DFT results

Formula; Symmetry; System; Functional; Remark; Result; observed
Zn2CaSb2; -; (10-11) slab, about 14 Å thick, with Mg for the outermost Zn; r2SCAN meta-GGA; -; E_vac − E_CBM 2.8 eV; -
Al2GaInO6; Cm; -; LAK; doubtful: it includes the strain energy of another functional's geometry; excess enthalpy over a mechanical mixture of Cm GaAlO3 and Cm InAlO3 -38.42 meV atom⁻¹; -
GaIn2Se2S; -; 2D form; DFT (PBEsol); -; E_vac − E_CBM 4.3 eV; -
Nb2O5; -; neutral O vacancy (site 4 of 5) in a sheet, 28-atom cell, O-rich; DFT (PBE); doubtful: it includes the strain energy of another functional's geometry; E_f 5.1 eV; -
ordered W0.5Mo0.5Ru3; P-6m2; -; SevenNet-l3i5 (machine-learned potential); -; compression modulus 306 GPa; -
chalcopyrite magnesium silicon nitride; I-42d; -; PBE0@PBE; -; computed minimum vertical band gap 5.614 eV; MgSiN2 (Pna21): smallest direct gap 6.35 eV (film, optical transmittance)
Li2PNO6; R32; substitutional Pt impurity at the Li site (PtLi), 12.5% Pt; r²SCANh; doubtful; computed largest energy gap near the Fermi level 1.672 eV; -
Al2Ga2InAs5; R3m; -; DFT (PBEsol); -; electron band mass 0.04 m_0; -
β-diniobium nitride; -; neutral Nb vacancy defect (VNb), 27-atom cell, N-rich; MACE-MPA-0 (machine-learned potential); -; E_f 1.2 eV; -
Al4CuAu; I422; (100)-oriented surface, 9.2 Å film; DFT (PBE); -; electronic DOS in a window of about ±0.2 eV centered on the Fermi energy 0.291 states/eV per atom; -
TiZrSrBaO6; F-43m; neutral O vacancy defect (VO), 30-atom cell, from the pure elements; DFT (PBEsol); -; E_f 6.0 eV; -
ZnS; P3m1; -; DFT (PBE); -; "a-axis length 3.846 angstrom; lattice parameter c 25.14 angstrom"; -
calcium plumbate (Ca2PbO4); Pbam; -; r²SCAN+rVV10; -; computed Eg 1.9 eV; band gap 2.94 eV (orthorhombic, powder)
ordered PtGe0.5Si0.5; Pmn21; (100)-oriented surface, 3.6 Å film; DFT (PBEsol); -; specific surface energy 1.1 J m⁻²; -
sodium oxide (Na2O); Fm-3m; substitutional Mg impurity at the Na site (MgNa), 1 in 32; r2SCAN meta-GGA; -; "a-axis length 5.511 angstrom; average nearest-neighbor distance at the 4-coordinate dopant site 2.079 angstrom; relative variation of the volume per atom 0.739 %"; -
Ti4CS; F222; -; DFT (PBE); -; "a-axis length 6.309 angstrom; unit-cell parameter b 6.313 angstrom; lattice parameter c 9.317 angstrom; theoretical density 4.216 g/cc; average nearest-neighbor distance 2.151 angstrom; S–neighbour distance averaged over the 6 closest atoms 2.267 angstrom"; -
Sc4AlGaN6; C2/m; (010) surface, 9.2 Å film; DFT (PBE); doubtful: it includes the strain energy of another functional's geometry; specific surface energy 2.4 J m⁻²; -
cubic indium arsenide; F-43m; -; DFT (PBE); -; "a-axis length 6.190 angstrom; theoretical density 5.313 g/cc; average nearest-neighbor distance 2.681 angstrom; In–neighbour distance averaged over the 4 closest atoms 2.681 angstrom"; a = 6.058 Å (cubic), density 5.667 g/cm³ (cubic, 300 K)
Co7AuIn4; P2/m; Zn substituting for In (next to 1 Au, 10 Co and 3 In), 1 in 8; DFT (PBEsol); -; ΔE_sub -0.3 eV; -
SnPbBr4; C2/m; 2D form, 2 layers; WC; -; ionisation energy 6.5 eV; -
Ni2Co2Ru; R-3m; -; MACE-MPA-0 (machine-learned potential); -; formation energy from the elements 0.1 eV atom⁻¹; -
scheelite-type barium tungstate; I41/a; -; DFT (PBEsol); -; "stiffness matrix element C44 27.00 GPa; Poisson's ratio (Voigt–Reuss–Hill average) 0.322; longitudinal sound velocity vl (polycrystalline) 3.862 km s⁻¹; transverse sound velocity vt of the polycrystalline aggregate 1.978 km s⁻¹; θD^el 259.4 K"; -
defect chalcopyrite mercury thiogallate; -; -; r2SCAN meta-GGA; -; "a-axis length 5.585 angstrom; lattice parameter c 10.26 angstrom"; a = 5.52 Å (chalcopyrite type, XRD)
Pb4SnS5; Immm; Li substituting for Pb (site 2 of 2), 25% Li; r2SCAN meta-GGA; -; "a-axis length 4.030 angstrom; unit-cell parameter b 5.794 angstrom; lattice parameter c 20.68 angstrom; average nearest-neighbor distance at the 6-coordinate dopant site 2.833 angstrom; relative variation of the volume per atom -8.023 %"; -